Simulation summary

When a substitutional Y impurity at the La site (Y_La) in Cu3LaS3 (#148) (1 in 4) is calculated with r²SCAN0, the calculated largest spacing between adjacent energy levels near the Fermi level is 3.081 eV and the calculated HOMO-LUMO gap is 3.081 eV.
When a neutral Sn-on-Pb antisite (site 4 of 4) in Pb4SnZnTe6 (P1) (36-atom cell) is calculated with B3PW91, the calculated largest spacing between adjacent energy levels near the Fermi level is 1.125 eV and the calculated HOMO-LUMO gap is 1.125 eV.
We ran HSE on Al2As2Sr (#166) and found that its calculated largest spacing between adjacent energy levels near the Fermi level is 0.616 eV and its calculated HOMO-LUMO gap is 0.616 eV.
When a substitutional Se impurity at the O site (Se_O) (4-fold site) in M'-yttrium orthotantalate (#13) (3.12% Se) is calculated with DD-r²SCANH, the calculated largest spacing between adjacent energy levels near the Fermi level is 5.502 eV and the calculated HOMO-LUMO gap is 5.502 eV. In the lab, YTaO4 (P2/c) shows an optical gap of 5.1 eV (at an unstated temperature, from absorption and luminescence, on a powder).
When Pb substituting for Ge (next to 1 Al and 3 Ge) in AlGeP (P3m1) (1 in 8) is calculated with DD-r²SCANH, the calculated largest spacing between adjacent energy levels near the Fermi level is 0.772 eV and the calculated HOMO-LUMO gap is 0.772 eV.
We ran HSE on a substitutional Sn impurity at the Y site (Sn_Y) (site 1 of 2) in cubic yttrium sesquioxide (#206) (1 in 16) and found that its calculated largest spacing between adjacent energy levels near the Fermi level is 3.272 eV, its calculated HOMO-LUMO gap is 0.758 eV, its net spin magnetisation per cell is 1 μB and its largest single-site spin moment (m_max) is 0.251 μB. When undoped Y2O3 (cubic, Ia-3) is measured, the band gap is 5.6 eV.
We ran BEEF-vdW on BaLa2Te4 (#63) and found that its calculated largest spacing between adjacent energy levels near the Fermi level is 1.022 eV and its calculated HOMO-LUMO gap is 1.022 eV.
We ran HSE on a neutral Cu vacancy in BaCuBiTe3 (P-1) (36-atom cell) and found that its calculated largest spacing between adjacent energy levels near the Fermi level is 1.174 eV and its calculated HOMO-LUMO gap is 0.000 eV.
When W3MoS3Te5 (P1) is calculated with LDA, the calculated largest spacing between adjacent energy levels near the Fermi level is 0.434 eV and the calculated HOMO-LUMO gap is 0.434 eV.
We ran r²SCAN+rVV10 on Ge2HfO8Si (#12) and found that its calculated largest spacing between adjacent energy levels near the Fermi level is 3.192 eV and its calculated HOMO-LUMO gap is 3.192 eV.
When a neutral Ba interstitial (Ba_i) in Ba2CdF2Se2 (#115) (28-atom cell) is calculated with PBEsol+D3(BJ), the calculated largest spacing between adjacent energy levels near the Fermi level is 1.106 eV and the calculated HOMO-LUMO gap is 0.756 eV.
We ran Hartree-Fock on anticotunnite dilithium oxide and found that its calculated largest spacing between adjacent energy levels near the Fermi level is 16.34 eV and its calculated HOMO-LUMO gap is 16.34 eV. Experimentally, Li2O (Fm-3m) has a band gap of 8.0 eV (single crystal).
We ran revTPSS on K4N6O12Ru (#148) and found that its calculated largest spacing between adjacent energy levels near the Fermi level is 2.649 eV and its calculated HOMO-LUMO gap is 2.649 eV.
We ran HSE06+D3 on cinnabar-type mercury(II) selenide and found that its calculated largest spacing between adjacent energy levels near the Fermi level is 1.607 eV and its calculated HOMO-LUMO gap is 1.607 eV. In experiments on HgSe (F-43m), the band gap is 0.0 eV (zero-gap material).
When Al5Ga3P8 (#160) is calculated with LDA, the calculated largest spacing between adjacent energy levels near the Fermi level is 1.442 eV and the calculated HOMO-LUMO gap is 1.442 eV.
When CoFLiO4S (#2) is calculated with B1WC, the calculated largest spacing between adjacent energy levels near the Fermi level is 3.504 eV, the calculated HOMO-LUMO gap is 3.504 eV and the largest single-site spin moment (m_max) is 2.746 μB.